DFT results

* Ir1 O4 Rh1 (space group Cmmm), strained +1.12% in shear between [100] and [001]: LAK D(E) averaged from about 0.2 eV below to about 0.2 eV above EF 0.511 states/eV per atom
* CoNi2Si6 (space group P-3m1): TPSS D(E) averaged from about 0.2 eV below to about 0.2 eV above EF 0.196 states/eV per atom
* cubic SrMnO3, 4.5 GPa: MACE-MPA-0 (machine-learned potential) aggregate compressional wave velocity VP 6.945 km s⁻¹, shear sound speed (polycrystalline) 4.084 km s⁻¹, Debye characteristic temperature from elastic data 600.9 K
* Au2 Ba1 (space group P6/mmm): DFT-PBEsol (remark: doubtful) D(E) averaged from about 0.2 eV below to about 0.2 eV above EF 0.320 states/eV per atom
* C2 Ge1 Si1 (space group P-4m2), (001) in-plane biaxial strain of -1.5%: DFT (LDA) orientationally averaged effective hole mass (harmonic average) 0.428 m_e, ΔE vs. the undeformed cell 6.649 meV atom⁻¹, mean biaxial stress (tension positive) -6.429 GPa
* Mo1 O6 Te1 (space group P4/n), cell parameters taken from WMoO6: DFT-PBE largest normal-mode wavenumber at the simulation cell's Brillouin-zone center 916.3 cm⁻¹
* Al2 Mg3 Pd3 (space group Pmm2): PET-OMat-S (machine-learned potential) lowest zone-center optical phonon frequency (negative if imaginary) 57.72 cm⁻¹
* N1 Sc1 (space group Fm-3m), cell parameters taken from NbN: DFT-PBE mean nearest-neighbour (NN) spacing 2.209 Å, mean distance between the scandium site and the 6 closest atoms 2.209 Å
* α-GaN: RPBE Voigt–Reuss–Hill shear modulus 94.31 GPa, modulus of elasticity (Hill average) 234.3 GPa, c11 291.4 GPa, c12 98.26 GPa, c13 67.22 GPa [observed: shear modulus 120 GPa (isotropic average), Young's modulus 287 GPa (wurtzite), C11 390 GPa (wurtzite), C12 145 GPa (298 K), C13 106 GPa (single crystal, 300 K)]
* Pt1 S1 Te1, 2D sheet: DFT-PBEsol (remark: doubtful) E_vac − EF 4.03 eV
* CaZn3O4 (space group Amm2): DFT-PBEsol (remark: doubtful) average high-frequency dielectric constant 4.436, direction-averaged n(0) 2.106
* Hf3 N4 Zr1 (space group Imm2), uniaxial strain ε = +1% along [010]: DFT-r2SCAN longest Hf–X distance (X = first-shell neighbor) 2.276 Å, average transverse strain -0.182 %
* Cd1 O6 Sn5 (space group Cm), uniaxial strain ε = -0.75% along [100]: DFT (LDA) ΔE vs. the undeformed cell 0.266 meV atom⁻¹, uniaxial tensile stress (negative in compression) -0.704 GPa
* Al2 La1 O6 Y1 (space group R32), +3.6% strain along [11-20], no Poisson relaxation: DFT-r2SCAN (remark: doubtful: the cells may differ in a second way, such as a distortion that only some of them made, so their differences needn't come from the stated change) lowest zone-center optical phonon frequency (negative if imaginary) -79.91 cm⁻¹, average high-frequency dielectric constant 4.144
* ZnSiCl6 (space group P3): PET-MAD-S 1.6 (machine-learned potential) ΔEf -1.13 eV/atom
* As1 In3 P2 (space group P3m1): DFT-PBE (remark: doubtful) Voigt–Reuss–Hill shear modulus 27.26 GPa, modulus of elasticity (Hill average) 69.80 GPa, c11 95.02 GPa, c12 38.27 GPa, c13 27.05 GPa, c33 101.7 GPa